Computed values

formula; space group; method; compression modulus [GPa]; experiment
Al1 Cs1 N5 Si2 W1; P1, No. 1; r2SCAN+rVV10; 37; -
TlBaI3; Pnma; r2SCAN; 14; -
Sc1 Tc2; Fd-3m, No. 227; r2SCAN; 198; -
Ti2Ta2O9; C2/c; r2SCAN; 129; -
Al6 Cd2 Te11; C2, No. 5; r2SCAN+rVV10; 31; -
olivine-type Ca2SiS4; -; r2SCAN+rVV10; 48; -
Fe2P-type Pt2Ge; -; r2SCAN; 186; -
C2 In1 N4 Y1; Pbcn, No. 60; r2SCAN; 53; -
Au2 N2 Ta1 Ti2; P63/mmc, No. 194; r2SCAN; 208; -
Ti7Ga2Sn2B8; Pmn21; r2SCAN; 168; -
Al3 Cs1 Cu1 Si1; P4/nmm, No. 129; r2SCAN+rVV10; 36; -
Mg1 N4 Re1 Sc1; R3, No. 146; r2SCAN; 67; -
Al4 C4 Si1; P63mc, No. 186; r2SCAN+rVV10; 182; bulk modulus 182 GPa (powder, 295 K, energy-dispersive synchrotron X-ray diffraction to 6 GPa)
Cd14 Ge1 Se16; I-42m, No. 121; r2SCAN+rVV10; 42; -
Ge1 Ir4 Te7; R3, No. 146; r2SCAN; 126; -
KLiTa4Te3; Cmcm; r2SCAN; 39; -
Co1 Ga1 Pt1 Sc1; F-43m, No. 216; r2SCAN; 150; -
Cd1 Hg2 S3; Cmc21, No. 36; r2SCAN+rVV10; 62; -
Sb1 Te2; C2/m, No. 12; r2SCAN+D4; 22; -
In1 Se2 Y1; R-3m, No. 166; r2SCAN; 41; -
In2 S4 Zn1; P4122, No. 91; r2SCAN+rVV10; 82; -
Al1 Co1 Ge2 Te6; R3, No. 146; r2SCAN+rVV10; 32; -
Sr7Cu24PtO32; Cmm2; r2SCAN+U; 94; -
Al3 Mg1 Na6 O12 Sc1 Sn1; C2, No. 5; r2SCAN; 129; -
Pt1 Ta3 W5; P4/nmm, No. 129; r2SCAN; 275; -
Al1 Be4 Cu1 O6; P63/mmc, No. 194; PBEsol; 205; -
Ge1 Ni4 O28 Re4 Te2 Ti1; P312, No. 149; r2SCAN; 50; -
Bi2 Ni1 O4; P4/ncc, No. 130; r2SCAN; 71; -
B1 Co1; Pnma, No. 62; r2SCAN; 326; -
Al4 Cu1 F30 In5; P-1, No. 2; r2SCAN+rVV10; 41; -
CrSn2O4(PO4)2; P-1; r2SCAN+rVV10; 48; -
N9 Sr1 Y2 Zr6; P-3m1, No. 164; r2SCAN; 215; -